Computed values

Within LDA, Sb incorporated on the Te sublattice (site 2 of 3) in SeTe3W2 (P3m1, trigonal) (1 of 12 replaced) (remark: doubtful: it includes the strain energy of another functional's geometry) is found to have a substitution energy of 1.01 eV.
Ni3S2 (0001) (R32, rhombohedral) (4.7 Å slab) was studied in PBE, where its work function equals 5.28 eV.
CuNiS2Se2 (110) (P2/m, monoclinic) (11.6 Å slab) was studied in PBEsol, where its mean distance to the nearest neighbour equals 2.270 Å, its distance between the film's outermost nuclei equals 10.09 Å and its shortest distance between two atoms equals 2.121 Å.
A two-dimensional structure of Al2SeTe (R3m, rhombohedral) (layer count 3) was studied in PBE+D3(BJ), where its cleavage energy equals 0.30 J/m2.
Within PBEsol, rocksalt PbS is found to have a volume of 25.8 Å³/atom. In the lab, it shows a volume of 25.91 Å³/atom (150 K, diffraction).
LaO6Y3 (11-20) (P3m1, trigonal) (5.6 Å slab) was studied in HSE06+D3(BJ), where its calculated smallest direct gap equals 3.672 eV.
Within PBE, a two-dimensional structure of S8VWZr2 (remark: not the ground state; doubtful) is found to have a largest spin moment on one atom of 1.123 μB.
Within PBEsol, a neutral O vacancy (site 2 of 8) in HfSnO4 (Cm) (36-atom cell, from the pure elements) (remark: doubtful) is found to have a formation energy of 6.32 eV.
MoS5SeW2 (Cm, monoclinic) was studied in PBE+D3(BJ), where its hole mass (harmonic mean over directions) equals 0.675 m_e.
Within PBE+D3(BJ), TaWS2Se2 (P3m1) is found to have a density of states within about 0.4 eV of the Fermi level of 0.352 states/eV per atom.
A neutral Hg vacancy (site 1 of 3) in MgHg3ZnTe5 (Imm2) (30-atom cell) was studied in PBEsol, where its mean outward shift of the defect site's first shell of neighbours equals -0.318 Å and its largest shift of a host atom equals 0.384 Å.
A thin film exposing the (10-10) face of Ni (around 9 Å in thickness) was studied in PBE, where its lattice constant a equals 2.482 Å, its lattice constant b equals 4.087 Å, its mean distance to the nearest neighbour equals 2.436 Å and its height between the outermost atoms equals 6.931 Å.
A neutral O vacancy (next to 2 Zr) in O6Pb2TiZr (Pmm2, orthorhombic) (supercell of 30 atoms) was studied in r2SCAN, where its calculated widest gap near the Fermi level equals 1.533 eV and its calculated gap between filled and empty levels equals 0.874 eV.
Within SevenNet-0 (machine-learned potential), InN6Sc5 (C2/m, monoclinic) (remark: without LO-TO splitting) is found to have a highest zone-center phonon frequency of 574 cm-1.
The (11-20) surface of CoPdNi (P3m1) (6.6 Å film) was studied in PBE, where its density of states within about 0.2 eV of the Fermi level equals 1.202 states/eV per atom, its spin polarisation near the Fermi level equals -68.00 % and its largest spin moment on one atom equals 2.004 μB.
face-centered cubic Ru (001) (15.2 Å slab) was studied in PBE, where its mean distance to the nearest neighbour equals 2.621 Å, its distance between the film's outermost nuclei equals 13.16 Å and its shortest distance between two atoms equals 2.599 Å.
HfSnSe4 (Pc) was studied in PBE, where its volume equals 24.3 Å³/atom.
Within HSE06@PBE, a two-dimensional structure of PS3Zn (C2/m, monoclinic) (1 monolayer) is found to have a calculated band gap of 3.38 eV. Experiment gives bulk PS3Zn (C2/m) an optical gap of 3.4 eV.
A thin film exposing the (110) face of Mo2W (around 9 angstroms thick, outermost molybdenum swapped out for niobium) was studied in LDA, where its density of states within about 0.2 eV of the Fermi level equals 0.792 states/eV per atom.
Pb incorporated on the Al sublattice (6-fold site) in Al4O8Sn (C2/m, monoclinic) (dopant: Pb, 8.33%) was studied in PBEsol, where its lattice constant a equals 11.92 Å, its lattice constant b equals 3.062 Å, its lattice constant c equals 9.470 Å, its mean distance from the doped site to its 6 nearest neighbours equals 2.278 Å and its change in volume per atom equals 4.982 %.
Within PBEsol, a neutral Si vacancy in Ge2SiSn3 (P3m1, trigonal) (supercell of 24 atoms) (remark: doubtful) is found to have a density of states within about 0.4 eV of the Fermi level of 0.325 states/eV per atom.
Within PBE, As incorporated on the S sublattice in a sheet of GeS (1 of 16 replaced) is found to have a work function of 4.69 eV.
A two-dimensional structure of MoSe2 was studied in r2SCAN, where its ionization energy equals 5.51 eV.
Within RPBE, rutile IrO2 (110) (16.0 Å slab) is found to have a work function of 5.98 eV.
Within PBEsol, a neutral Zr interstitial in ZrS2 (P21/c) (24-atom cell, S-rich) is found to have a formation energy of 3.27 eV.
Within r2SCAN, CdTe (remark: doubtful: it includes the strain energy of another functional's geometry) is found to have a formation energy of -0.56 eV/atom. Experimentally, it has a formation enthalpy of -92 kJ/mol (298 K).
Within r2SCAN, 1T-PtSe2 (P-3m1) (remark: doubtful: it includes the strain energy of another functional's geometry) is found to have a formation energy of -0.42 eV/atom.
Within LDA, AlTi (10-10) (P-3m1, trigonal) (7.7 Å slab) (remark: doubtful: it includes the strain energy of another functional's geometry) is found to have a surface energy of 1.69 J/m2.
Within PBEsol, Sc2ZnS4 (Fd-3m) is found to have a formation energy of -1.63 eV/atom.
macedonite (O3PbTi) was studied in HSE06, where its calculated widest gap near the Fermi level equals 2.898 eV and its calculated gap between filled and empty levels equals 2.898 eV.
Au incorporated on the Ru sublattice in B2Ru (Pmmn, orthorhombic) (1 of 8 replaced) was studied in r2SCAN, where its density of states within about 0.4 eV of the Fermi level equals 0.330 states/eV per atom.
Within r2SCAN, Se substituting for P (next to 1 Al and 3 Ga) in Ga2AlP3 (Cm) (1 in 15) is found to have a substitution energy of 0.89 eV.